Calculated properties

InAl2B2BiSb4 (Imm2) (+2.25% shear strain between [001] and [100]) was studied in DFT-r2SCAN, where its mean nearest-neighbour (NN) spacing equals 2.465 angstrom, its minimum distance from Bi to its nearest neighbors equals 2.700 angstrom and its maximum distance from Bi to its first-shell neighbors equals 2.830 angstrom. HgZnSe2 (P1) (Cm order with 58% unlike pairs) was studied in DFT-HSE06, where its calculated band gap equals 0.95 eV. SnGaNb6 (No. 200) (at the lattice parameters of Nb6GaGe) was studied in DFT-r2SCAN, where its electronic DOS in a window of about ±0.2 eV centered on the Fermi energy equals 1.351 states/eV per atom. Within DFT-r2SCAN, BiZnHf (No. 139) (+3% shear deformation between [110] and [001]) is found to have a mean nearest-neighbour (NN) spacing of 2.909 angstrom, a minimum distance from Hf to its nearest neighbors of 2.898 angstrom and a maximum distance from Hf to its first-shell neighbors of 3.141 angstrom. Within PBEsol+DMFT, CuV2Si (No. 40) is found to have a maximum dynamically screened moment of a d shell in the paramagnetic state of 0.395 μB, a largest equal-time local magnetic moment of any d shell of 1.951 μB and a mass enhancement m*/m of 1.314. Within DFT-PBEsol, RuCoCuAl (P4mm) is found to have a cell volume per atom of 12.1 Å^3/atom. Within DFT-HSE06, FeCs3O4 (No. 139) is found to have a cell volume per atom of 23.4 Å^3/atom. Within vdW-DF-C09, tausonite (TiSrO3) (remark: doubtful) is found to have a harmonic mean of the directional hole effective masses of 1.108 m0. Within DFT-r2SCAN, Al2ScLaO6 (No. 164) is found to have a strong-absorption onset (α = 10 μm⁻¹) of 5.052 eV, a reflectivity at 589 nm of 11.27 %, a 589 nm refractive index of 2.011, an imaginary part of the refractive index at 589 nm of 0.000, a 193 nm refractive index of 2.238 and an imaginary part of the refractive index at 193 nm of 0.545. InGa6P4As3 (R3m) was studied in PET-OMat-S (machine-learned potential), where its C44 equals 34.94 GPa, its Poisson's ratio νH in the Hill approximation equals 0.244, its theoretical Vickers hardness (Hv, empirical model) equals 5.993 GPa, its longitudinal wave speed cL in a polycrystal equals 5.066 km/s, its S-wave velocity of the polycrystalline material equals 2.947 km/s and its Debye temperature (elastic) equals 342.8 K. Within PET-OMat-S (machine-learned potential), Ga5N2P2Sb (No. 119) is found to have a B0 of 82 GPa. Within HSE12, AlGa2NAs2 (No. 164) is found to have a calculated band gap of 0.00 eV. Within DFT-r2SCAN, CuNi2Se6 (No. 12) (remark: doubtful: it relaxed to a cell whose proportions differ from the given one's by over 8%) is found to have an electronic DOS in a window of about ±0.2 eV centered on the Fermi energy of 0.429 states/eV per atom, a Hill-averaged shear modulus GH of 20.45 GPa, a VRH-averaged elastic modulus E of 53.66 GPa, a Poisson's ratio νH in the Hill approximation of 0.312, a longitudinal wave speed cL in a polycrystal of 3.429 km/s and a S-wave velocity of the polycrystalline material of 1.792 km/s. Within DFT-r2SCAN, Al5Co4W (No. 123) is found to have a heat of formation of -0.42 eV per atom. C10H4Cl5NO2S (No. 2) was studied in r2SCAN+D3(BJ), where its cell length a equals 6.612 angstrom, its unit-cell parameter b equals 10.60 angstrom, its c equals 10.71 angstrom, its volumetric mass density equals 1.824 g/cm³, its mean nearest-neighbour (NN) spacing equals 1.343 angstrom and its minimum distance from S to its nearest neighbors equals 1.734 angstrom. In experiments on C10H4Cl5NO2S (P-1), a = 6.65, b = 10.787, c = 10.857 Å (single crystal, 293.5 K, single-crystal X-ray diffraction, on the paper's own axes). Ga6AlSb3As4 (Imm2) was studied in vdW-DF2, where its cell volume per atom equals 28.7 Å^3/atom. Within DFT-r2SCAN, MgGeZn4O6 (No. 143) (remark: doubtful: it includes the strain energy of another functional's geometry) is found to have a heat of formation of -1.73 eV per atom. Within DFT-PBEsol, AlLa4SbSe2 (No. 10) is found to have a B0 of 61 GPa. Li2SnGeS4 (Cm) was studied in SCAN+rVV10, where its calculated min. direct gap equals 2.370 eV. Fe3Ge (Pm-3m) (-2% uniaxial strain along [001]) was studied in DFT-PBEsol, where its total magnetic moment per atom equals 1.56 μ_B/atom. In the lab, unstrained Fe3Ge (Pm-3m) shows a net moment of 1.65 μB/atom (by magnetisation measurements). Within DFT-r2SCAN, GaIrCaSrO6 (No. 8) (uniaxially strained by +2% along [001]) is found to have a cell length a of 9.500 angstrom, a unit-cell parameter b of 5.440 angstrom, a c of 5.660 angstrom, a volumetric mass density of 6.838 g/cm³, a mean nearest-neighbour (NN) spacing of 2.059 angstrom and a minimum distance from Sr to its nearest neighbors of 2.450 angstrom. Ni2CoTi (No. 123) (at the lattice parameters of TiNi2Pd) was studied in DFT-PBEsol, where its longitudinal wave speed cL in a polycrystal equals 5.648 km/s, its S-wave velocity of the polycrystalline material equals 3.292 km/s and its Debye temperature (elastic) equals 470.2 K. Al12W (No. 204) was studied in DFT-PBEsol, where its cell volume per atom equals 16.5 Å^3/atom. Within DFT-HSE06, Pd5Ru4 (No. 139) is found to have a C33 of 375.9 GPa, a C44 of 129.5 GPa, a Poisson's ratio νH in the Hill approximation of 0.304, a longitudinal wave speed cL in a polycrystal of 5.577 km/s, a S-wave velocity of the polycrystalline material of 2.961 km/s and a Debye temperature (elastic) of 407.4 K.